With DFT-LDA, we obtain for AlBN2 (#6) ([010], [100] shear strain component = +5.4%) a strain energy of 2.767 meV per atom and a shearing stress of 1.785 GPa.

Calculations on AsBrCa2 (#166) with PBEsol+D3 yield an atomic volume of 26 Å³/atom.

Calculations on alpha-Mg3Sb2 with PET-OMat-S (machine-learned potential) yield an average κ_L at 300 K of 1.123 W/m·K, an in-plane (⊥ c) lattice thermal conductivity at 300 K of 1.087 W/m·K, a lattice contribution to the c-axis thermal conductivity at 300 K of 1.193 W/m·K and an isotropic average of the lattice thermal conductivity tensor at 300 K in the absence of isotopic disorder of 1.127 W/m·K. Experimentally, Mg3Sb2 (P-3m1) has a thermal conductivity of 1.4 W/(m K) (300 K, lattice part, undoped p-type, approximate), a thermal conductivity of 1.55 W/(m K) (single crystal, in the basal plane, steady state below 300 K) and a thermal conductivity of 2.08 W/(m K) (295 K).

Calculations on ScInN2 (P3m1) (-3% biaxial strain in the (0001) plane, other dimensions held) with DFT (PBEsol) yield an average distance from each atom to its closest neighbor of 2.067 Å, a shortest bond length from Sc to its first coordination sphere of 2.054 Å and a longest Sc–neighbour distance in the first coordination sphere of 2.055 Å.

Calculations on AlCo (#221) (in the IrAl lattice) with optB86b-vdW yield an electronic DOS in a window of about ±0.2 eV centered on the Fermi energy of 0.607 states/eV per atom, a Fermi velocity averaged over the Fermi surface of 2.667 10⁵ m/s, a largest on-site spin moment of 0.071 μ_B, a free-carrier plasma energy averaged over all directions of 3.636 eV and an orientationally averaged ρλ figure of merit of 17.61 10⁻¹⁶ Ω m².

Calculations on rock-salt SeSr (at p = 2 GPa) with PET-OMat-S (machine-learned potential) yield an atomic volume of 30 Å³/atom. As measured, SeSr (Fm-3m) at ambient pressure has a volume of 30.23 Å³/atom (diffraction).

Calculations on VMoC (P3m1) with DFT (PBEsol) yield an enthalpy of formation of -0.4 eV atom⁻¹.

Calculations on tetragonal H2Ti (at p = 2.5 GPa) with r2SCAN meta-GGA yield an atomic volume of 7 Å³/atom. In experiments on H2Ti (I4/mmm) at ambient pressure, the volume is 7.25 Å³/atom (diffraction).

Calculations on ordered Mg0.5Zn0.5O (#115) (+1% (100) biaxial strain) with PBE+rVV10L yield a harmonic mean of the directional hole effective masses of 0.784 m₀, a strain energy of 1.485 meV per atom and a mean in-plane stress σ_∥ (positive = tensile) of 2.114 GPa.

With r2SCAN meta-GGA, we obtain for C2HfNb (#141) an electronic DOS in a window of about ±0.2 eV centered on the Fermi energy of 0.259 states/eV per atom, a Hill-averaged shear modulus G_H of 211.0 GPa, a Hill Young's modulus E_H of 505.7 GPa, a C11 of 614.2 GPa, a C12 of 112.3 GPa and a C13 of 117.1 GPa.

With DFT (PBEsol), we obtain for BaSi (#63) (remark: doubtful) a Fermi velocity averaged over the Fermi surface of 2.828 10⁵ m/s.

Calculations on AlB2-type B2Mg (#191) (-0.8% strain applied along the [0001] axis) with r2SCAN meta-GGA yield an atomic volume of 9 Å³/atom. When unstrained B2Mg (P6/mmm) is measured, the volume is 9.68 Å³/atom (diffraction).